PET-MAD-S 1.6 (machine-learned potential) gives Ag2InScO4 (P-3m1) (-1% biaxial strain in the (0001) plane) a V/N of 14 Å³ per atom.

PBE+U gives tetragonal bismuth sodium titanate (NaBiTi2O6) (P4mm) a computed E_gap of 2.9 eV. Measurements on NaBiTi2O6 (alloy, R3c) find a band gap of 3.26 eV (diffuse reflectance).

r²SCAN gives a nanosheet of hafnium diselenide (HfSe2) an electron affinity (EA) of 4.9 eV.

PBEsol gives monoclinic ordered Ge0.25Si0.75 (Cm) ((001) plane strained biaxially by -3%) an a-axis lattice constant of 19.58 Å, a cell parameter along the b axis of 3.773 Å, a c-axis length of 6.793 Å, a D_calc of 3.287 g/cm^3, an average nearest-neighbor distance of 2.324 Å and a smallest first-neighbour distance of silicon of 2.308 Å.

LDA gives rutile zinc difluoride a V/N of 11 Å³ per atom. In experiments on it, the volume is 11.55 Å³/atom (diffraction).

HSE06+D3(BJ) predicts that Ge3SiO8 (Pmmm) (remark: doubtful: it includes the strain energy of another functional's geometry) has a configurational energy (Immm ordering taken as zero) of 10.99 meV/atom.

PBE predicts that monoclinic Fe2PtNi (P2/m) (uniaxial strain ∥ [010]: +3%, transverse dimensions constant) has an average nearest-neighbor distance of 2.622 Å, a smallest first-neighbour distance of nickel of 2.622 Å and a first-shell Ni bond distance (max.) of 2.743 Å.

BLYP predicts that hexagonal Ti2AlN (P63/mmc) ((0001) plane strained biaxially by -3%, remaining dimensions unchanged) has a density of states within about 0.2 eV of the Fermi energy of 0.446 states/eV per atom.

LDA predicts that B2 RuAl (Pm-3m) has a density of states within about 0.2 eV of the Fermi energy of 0.753 states/eV per atom and an average band velocity magnitude at EF of 5.819 10⁵ m/s.

PET-OMat-S+D3(BJ) (machine-learned potential) predicts that HfSiC2 (R3m) (at 3 GPa) has a V/N of 13 Å³ per atom.

PBE predicts that Sr2TiSnO6 (I4/m) has an a-axis lattice constant of 5.648 Å, a c-axis length of 8.111 Å, a D_calc of 5.619 g/cm^3 and an average nearest-neighbor distance of 2.115 Å.

PW91 gives NaCl-type tin arsenide (remark: without LO-TO splitting) a top zone-centre optical mode of 80 cm⁻¹.

PBE gives Co3Pd (C2/m) (spins ferromagnetic) a density of states within about 0.2 eV of the Fermi energy of 0.993 states/eV per atom, an average band velocity magnitude at EF of 3.046 10⁵ m/s, a spin polarization near the Fermi level of -72.71 % and a maximum site-projected spin moment of 1.735 μB.

PBE predicts that CsPt2Se3 (R-3m) has a computed Eg (direct) of 1.001 eV.

BLYP predicts that hexagonal titanium(II) sulfide (TiS) (P63mc) (remark: doubtful: it includes the strain energy of another functional's geometry) has a formation energy per atom of -1.0 eV per atom. Measurements on TiS (P63/mmc) find a formation enthalpy of -65 kcal/mol, or -1.41 eV/atom (298 K).

MACE-MPA-0 (machine-learned potential) predicts that orthorhombic VW (Cmmm) ((001) plane strained biaxially by +1%) has an E_strain of 4.096 meV/atom and a mean in-plane normal stress in the tension-positive convention of 4.335 GPa.